Simulation summary

We ran PET-OMat-S (machine-learned potential) on VRe (space group Pm-3m) and found that its volume is 14.0 Å^3/atom.
We ran r2SCAN+rVV10 on Ni2TaAl (space group P4/mmm) and found that its formation energy per atom is -0.43 eV atom⁻¹.
When GaPd2Sc (space group Cmcm) is calculated with MACE-MPA-0 (machine-learned potential), the volume is 16.9 Å^3/atom. In the lab, GaPd2Sc (Fm-3m) shows a volume of 15.97 Å³/atom (diffraction).
When Rh4VHf3 (space group I4/mmm) is calculated with PBEsol, the K_0 is 195 GPa.
We ran r2SCAN on Pt6Sc2B (space group Fm-3m) (remark: doubtful: the cell is unstable against strain in DFT) and found that its c11 is 249.2 GPa, its c12 is 196.8 GPa and its c44 is -81.46 GPa.
When Hg2Cd2MgS5 (space group C2/m) is calculated with PBEsol, the formation energy per atom is -0.50 eV atom⁻¹.
When Cd2Ge3O8 (space group C2/m) (uniaxial [100] strain of +2.4%) is calculated with r2SCAN, the calculated energy band gap is 2.30 eV.
We ran r2SCAN+D3(BJ) on Mo3TaS7Se (space group Cm) and found that its calculated energy band gap is 0.00 eV.
We ran HSE06 on SnAt2 (space group R-3m) (keeping the PbAt2 lattice) and found that its calculated minimum direct band gap is 1.649 eV.
We ran r2SCAN on InAu2RhLa4 (space group R-3m) (pressure: 3 GPa) and found that its volume is 25.6 Å^3/atom.
We ran r2SCAN on HgCd5Se4Te2 (space group P3m1) and found that its K_0 is 47 GPa.
We ran M08-HX on Na2MnTeO6 (space group R3) (spins alternating (10-11) planes) and found that its largest local magnetic moment (spin contribution) is 3.001 Bohr magnetons.